crystal	space group	system	theory	remark	result	observed
CdI2-type MgI2	-	-	PBE+D3(BJ)	-	mean atomic volume 33.5 Å^3/atom	volume 34.18 Å³/atom (150 K, diffraction)
HfSSe	C2/m, monoclinic	2D slab, layer count 3	PBE+D3(BJ)	doubtful	me* 0.33 mₑ	-
SnTiS4	P-3m1	In substituting for Ti, 1 in 4	LDA	doubtful	total magnetization of the cell 0.000 μ_B; largest local magnetic moment (spin contribution) 0.000 μ_B	-
Zr4Al2CO	P-3m1, trigonal	neutral vacant C site, supercell size: 32 atoms	PBEsol	-	mean outward relaxation of the nearest neighbours around the defect 0.062 angstrom; maximum host-atom displacement 0.062 angstrom	-
Nb2TiC3	P-3m1, trigonal	N incorporated on the C sublattice (next to 6 Nb), 3.7% N-doped	PBE	-	lattice parameter along the a axis 3.138 angstrom; unit-cell edge length c 7.667 angstrom; mean distance between the dopant and its 6 nearest neighbours 2.263 angstrom; relative change in volume per atom -0.147 %	-
Pt2GaSb	Pmn21	-	PBE	-	near-Fermi-level density of states (DOS, window half-width ≈ 0.2 eV) 0.257 states/eV per atom	-
Y2GeSiO7	Cm, monoclinic	-	r2SCAN	-	mean atomic volume 13.6 Å^3/atom	-
BaCuRuAs2	I-4m2, tetragonal	-	MACE-MPA-0 (machine-learned potential)	without LO-TO splitting	ω_max(Γ) 189 1/cm	-
HfTiN2	P4/nmm, tetragonal	-	PBE	-	near-Fermi-level density of states (DOS, window half-width ≈ 0.2 eV) 0.396 states/eV per atom; Hill-averaged shear modulus GH 162.9 GPa; VRH Young's modulus 403.6 GPa; C11 481.0 GPa; C12 210.1 GPa; C13 105.9 GPa	-
(10-10) ZrTi2N3 surface	P-3m1, trigonal	5.3 Å thin film	PBEsol	-	vacuum work function 4.10 eV	-
α-Zr	P63/mmc	(0001) surface, 10.2 Å film	PBEsol	-	vacuum work function 4.29 eV	Zr (P63/mmc): work function 4.1 eV (thermionic emission)
half-Heusler LiZnAs	F-43m	-	PBEsol	-	refractive index difference ne − no 0.000	-